First-principles data

Compound, Space group, System, Functional, Remark, Result, measured
ScGaN2, P3m1, +4.5% biaxial strain in the (11-20) plane, PBEsol, doubtful, hole mass (harmonic mean over directions) 0.873 m_e, -
ZrSn2S3Se3, -, "free-standing 2D crystal, lattice fixed to that of TiSn2S3Se3", PBE, doubtful, ionization potential 6.0 eV, -
rutile WO2, No. 136, -, PET-OMAD-S (machine-learned potential), -, volume 11 Å³ per atom, WO2 (P21/c): volume = 11.09 Å³/atom (diffraction)
Cu15Al4, No. 123, +3% (001) biaxial strain, r2SCAN, -, "density of states within about 0.4 eV of the Fermi level 0.296 states/eV per atom; mean in-plane stress, positive in tension 2.635 GPa", -
Pd2GeSi, No. 11, -, PBE, -, density of states within about 0.2 eV of the Fermi level 0.282 states/eV per atom, -
HfMoP2, Imm2, -2.4% uniaxial strain along [001], PBEsol, -, volume 16 Å³ per atom, -
HfFe2, No. 227, -, revPBE, -, density of states within about 0.2 eV of the Fermi level 0.643 states/eV per atom; spin polarisation near the Fermi level -0.07 %; largest spin moment on one atom 2.010 μB, -
Pt2Cu3, No. 139, -, PBEsol, doubtful: it includes the strain energy of another functional's geometry, formation energy -0.1 eV per atom, -